- AsIn$_3$Sb$_2$ (space group I-4m2, tetragonal), (100) slab, slab thickness = 6.8 Å: DFT (PBEsol) surface energy γ 0.49 J/m2
- orthorhombic tridymite (SiO2) (space group C2221), (110) surface, 4.4 Å film: HSE06@PBE theoretical direct band gap 7.282 eV; vs experiment: bulk SiO2 (P42/mnm): optical gap = 8.75 eV (single crystal, 290 K, optical absorption threshold)
- PtAgCuZn (space group Pmm2), (110) surface, 4.5 Å film: DFT (r2SCAN) (remark: doubtful: the k-mesh, or the interpolation on it, may be too coarse) WF 4.82 eV
- Rb4B4Se9S3 (space group P1): DFT (r2SCAN) E$_{form}$ -0.72 eV atom⁻¹
- Sc2InN3 (space group C2/m), (100) surface, 14.2 Å film: DFT (LDA) WF 4.38 eV
- MoS$_4$W (space group P-6m2, hexagonal), neutral molybdenum self-interstitial, 24-atom host supercell, chemical potentials taken from the elemental phases: rVV10 (remark: doubtful: it includes the strain energy of another functional's geometry) defect formation energy 3.11 eV
- InGaSbAs (space group P3m1), neutral In vacancy, 36-atom cell, from the pure elements: MACE-MPA-0 (machine-learned potential) defect formation energy 1.67 eV
- ZnSiN2 (space group P3m1), (11-20) surface, 4.6 Å film: HSEsol theoretical direct band gap 2.338 eV
- Al6PAs5 (space group P3m1), In substituting for Al (site 5 of 6), 1 in 18: PBE+D3(BJ) theoretical max. energy gap near E$_F$ 1.325 eV, theoretical energy gap between occupied and unoccupied states 1.325 eV
- Sr-122 (SrFe$_2$As$_2$) (space group I4/mmm, tetragonal), (101) slab, slab thickness = 7.5 Å: DFT (PBEsol) (remark: doubtful) WF 3.52 eV
- InGa2AlP4 (space group Cm), (010) surface, 7.9 Å film: MACE-MPA-0 (machine-learned potential) surface energy γ 0.66 J/m2
- Cd$_5$MgS$_5$Se (space group P31m, trigonal), (10-10) slab, slab thickness = 6.2 Å: DFT (PBEsol) surface energy γ 0.42 J/m2